Relaxed structures from a DFT study of GaN (P63mc) with Sb on 6.25% of the N sites (2.7×10²¹ cm⁻³); periodic array of neutral dopants, at the undoped r2SCAN lattice

They can include metastable forms, forms that only their symmetry keeps from distorting, and reference structures, such as a clean host or a free molecule. Many lattices were held, and may come from another functional.

A doped cell (Ga16SbN15), relaxed in r2SCAN on the undoped crystal's lattice:
{"group": "P3m1", "cell": {"a": 6.368, "c": 10.369}, "sites": [["Ga", "1a", 0, 0, 0.2418], ["Ga", "1a", 0, 0, 0.7523], ["Ga", "1b", "1/3", "2/3", 0.0562], ["Ga", "1b", "1/3", "2/3", 0.5004], ["Ga", "3d", 0.325, 0.1625, 0.4946], ["Ga", "3d", 0.3383, 0.1692, 0.9993], ["Ga", "3d", 0.5048, 0.0095, 0.2589], ["Ga", "3d", 0.5201, 0.0402, 0.7321], ["N", "1a", 0, 0, 0.0549], ["N", "1a", 0, 0, 0.5638], ["N", "1b", "1/3", "2/3", 0.3101], ["N", "3d", 0.3247, 0.1623, 0.3115], ["N", "3d", 0.3352, 0.1676, 0.8098], ["N", "3d", 0.5038, 0.0076, 0.5481], ["N", "3d", 0.5074, 0.0148, 0.0751], ["Sb", "1b", "1/3", "2/3", 0.8307]]}
